DFT results

| Compound | Symmetry | Theory | Remark | Energy of formation [eV per atom] | observed |
|---|---|---|---|---|---|
| As$_{2}$In$_{2}$Sr | P6$_{3}$/mmc | optB88-vdW | - | -0.67 | - |
| corundum-type Mg4Ta2O9 | P-3c1 | PBE+D3 | - | -2.89 | - |
| PbRh | P6/mmm | PBE | - | -0.06 | formation enthalpy = -33 kJ/mol, or -0.171 eV/atom (high-temperature direct synthesis calorimetry) |
| C49 Si$_{2}$Zr | - | PBE | - | -0.67 | formation enthalpy = -159.5 kJ/mol (orthorhombic) |
| cotunnite-type BaI$_{2}$ | - | HSE06+D3 | - | -2.10 | formation enthalpy = -144 kcal/mol, or -2.081 eV/atom (PbCl2 type, 298 K) |
| Ag$_{2}$O$_{4}$W | Pnn2 | PBE0 | - | -1.28 | Ag2O4W (phase not stated): formation enthalpy = -221.2 kcal/mol (298 K) |
| CaSnSiO5 | C2/c | PBEsol | - | -2.58 | - |
| Ruddlesden-Popper Ba$_{3}$S$_{7}$Zr$_{2}$ | P4$_{2}$/mnm | MS2 | - | -2.08 | - |
| Sr5Nb4O15 | P-3c1 | HSE06+D3 | - | -3.10 | - |
| ErPO4 | I41/amd | revTPSS | - | -3.08 | formation enthalpy = -1985 kJ/mol (powder, 298 K, oxide-melt drop solution calorimetry) |
| orthorhombic SbZn | - | r²SCAN | - | -0.07 | formation enthalpy = -14 kJ/mol (orthorhombic Pbca) |
| D8m Mo$_{5}$Si$_{3}$ | - | MACE-MPA-0 (a learned potential that was trained on PBE), at its own relaxed structure and not DFT's | - | -0.42 | formation enthalpy = -67 kcal/mol (T1 tetragonal) |
| M-type hexaferrite Fe$_{12}$O$_{19}$Pb | - | r2SCAN+U | - | -1.66 | - |
| chalcopyrite AgGaSe$_{2}$ | - | r²SCAN | - | -0.54 | formation enthalpy = -239.4 kJ/mol (298 K, EMF) |
| 3R-Cl$_{2}$Zr | R3m | RPBE | it relaxed far from the starting structure | -1.59 | Cl2Zr (phase not stated): formation enthalpy = -120 kcal/mol, or -1.73 eV/atom (single crystal, 298.15 K) |
| TlHgCl3 | Pnma | HSE06, corrected for spin-orbit coupling | - | -0.85 | - |
| bowieite (Rh$_{2}$S$_{3}$) | - | PBEsol | - | -0.59 | formation enthalpy = -260 kJ/mol (298 K, thermochemical tables) |
| frohbergite (FeTe$_{2}$) | - | PBEsol | - | -0.24 | formation enthalpy = -17.3 kcal/mol (ε, 298 K) |
| pyrite-type MnSe2 | Pa-3 | r²SCAN | - | -0.63 | formation enthalpy = -40 kcal/mol, or -0.578 eV/atom |
| CoS2 | Pa-3 | r2SCAN+D4 | - | -0.51 | formation enthalpy = -32.1 kcal/mol, or -0.464 eV/atom (cattierite, 298 K) |
| AlSb | - | HSE06+D3 | - | -0.18 | formation enthalpy = -50.2 kJ/mol, or -0.26 eV/atom |
| monoclinic LaO$_{4}$P | - | PBE | - | -3.01 | formation enthalpy = -3.445 eV/atom (powder, 298 K, oxide melt solution calorimetry) |
| MgCu2 | Fd-3m | RPBE | - | -0.15 | formation enthalpy = -33.55 kJ/mol (calorimetry) |
| CaCl2-type Br$_{2}$Ca | Pnnm | AM05 | - | -2.00 | formation enthalpy = -682.8 kJ/mol |